Within DD-r2SCANH with spin-orbit coupling, indium monochloride (InCl) [Fm-3m, no. 225] is found to have a theoretical band gap of 2.27 eV.
Within PBEsol+DMFT at 300 K, paramagnetic, SrLa2Cu2O6 [I4/mmm] (double counting: following, kelvin: 300) is found to have a largest screened local moment along one axis from paramagnetic DMFT of 0.8 μB and a largest instantaneous local magnetic moment along one axis from DMFT of 0.92 μB.
Within DFT-PBE, Cs2Hg3Te4 [Ibam, no. 72] is found to have a magnetic moment per atom of 0.00 μB/atom.
Within r2SCAN+U, Mn2Mo3O8 [R3m, no. 160] is found to have a density of 5.63 g/cm3 and an E_hull (compound itself excluded from the hull) of 158 meV/atom. Experimentally, Mn2Mo3O8 (P63mc) has a density of 5.85 g/cm³ (X-ray lattice constants).
(C4H4N2)(Br2) [C2/m] was studied in r2SCAN+D4, where its E_form equals 0.03 eV per atom.
Within DFT-r2SCAN, TlSc(SeO4)2 [P-3m1, no. 164] is found to have an E_form of -1.43 eV per atom.
Within DFT-r2SCAN, TlCa2BiO6 [P2_1/c, no. 14] is found to have a density of 7.12 g/cm3, an E_hull (compound itself excluded from the hull) of -4 meV/atom and a cohesive energy of 4.45 eV per atom.
KNbSe2 [P6_3/mmc, no. 194] was studied in DFT-PBE, where its E_form equals -1.00 eV per atom.
TlC3F [R-3m] was studied in r2SCAN+rVV10, where its bulk modulus equals 65 GPa.
Within r2SCAN+U, LiTiSi2O6 [C2/c, no. 15] is found to have a density of 3.21 g/cm3 and an E_hull (compound itself excluded from the hull) of -10 meV/atom.
silver orthovanadate (Ag3VO4) [R-3, no. 148] was studied in DFT-r2SCAN, where its density equals 6.53 g/cm3 and its cohesive energy equals 4.28 eV per atom.
Within DFT-r2SCAN, BaBe2TiO5 [R3m, no. 160] is found to have a density of 4.87 g/cm3 and a cohesive energy of 6.28 eV per atom.
KMnFeF6 [Pmmm, no. 47] was studied in r2SCAN+rVV10, where its magnetic moment per atom equals 0.00 μB/atom.
Within DFT-r2SCAN, CeSi2 [Cmcm] is found to have an E_form of -0.46 eV per atom. In experiments on CeSi2 (I41/amd), the formation enthalpy is -50 kcal/mol (298 K).
Co2AlSi2 [P3m1] was studied in DFT-r2SCAN, where its cell volume per atom equals 12.0 Å3/atom.
Within DFT-HSE06, Cu2ThSe3 [Cmcm, no. 63] is found to have an E_form of -1.11 eV per atom.
CsAgHgTe2 [Cmme, no. 67] was studied in r2SCAN+rVV10, where its density equals 6.43 g/cm3, its E_hull (compound itself excluded from the hull) equals 50 meV/atom and its cohesive energy equals 2.46 eV per atom.
Within a Pourbaix diagram (r2SCAN, with tabulated energies of ions and oxides), CuTaO3 [R-3c] is found to have a maximum percentage of non-O, non-H atoms lost to dissolution or gas evolution at pH 1 from −0.7 to 0.7 V of 50 %, a Pilling–Bedworth ratio for the O-containing solids formed at the material's least stable point from −0.7 to 0.7 V at pH 1 of 0.0 and a largest thermodynamic driving force for aqueous decomposition at pH 1 over the −0.7 to 0.7 V potential window of 0.37 eV per atom.
Within r2SCAN+U+rVV10, ATH (Al(OH)3) [C2/m, no. 12] (spin polarisation off) is found to have an E_form of -1.93 eV per atom. When Al2O3(H2O)3 (gibbsite, P21/c) is measured, the formation enthalpy is -2562.7 kJ/mol (298 K).
Within r2SCAN+U, KMnO4 [Pnma] (no spin) is found to have a cell volume per atom of 15.7 Å3/atom. When KMnO4 (Pnma) is measured, the volume is 16.20 Å³/atom (diffraction).
Within rev-vdW-DF2, CsNaO [R-3m, no. 166] is found to have an exfoliation energy normalised by in-plane area of 9.6 meV/Å^2.
Within DFT-r2SCAN, LuMn6GaSi5 [P4mm, no. 99] is found to have a maximum atomic magnetic moment μ_max of 2.97 μB, a saturation magnetisation μ_0M_s of 0.30 T and a Fermi-level spin polarization magnitude of 5 %.
CsBaNbO4 [P-3m1, no. 164] was studied in DFT-PBE, where its E_form equals -2.61 eV per atom.
Within DFT-r2SCAN, Cr3SnC [Pm-3m] is found to have a cell volume per atom of 13.6 Å3/atom.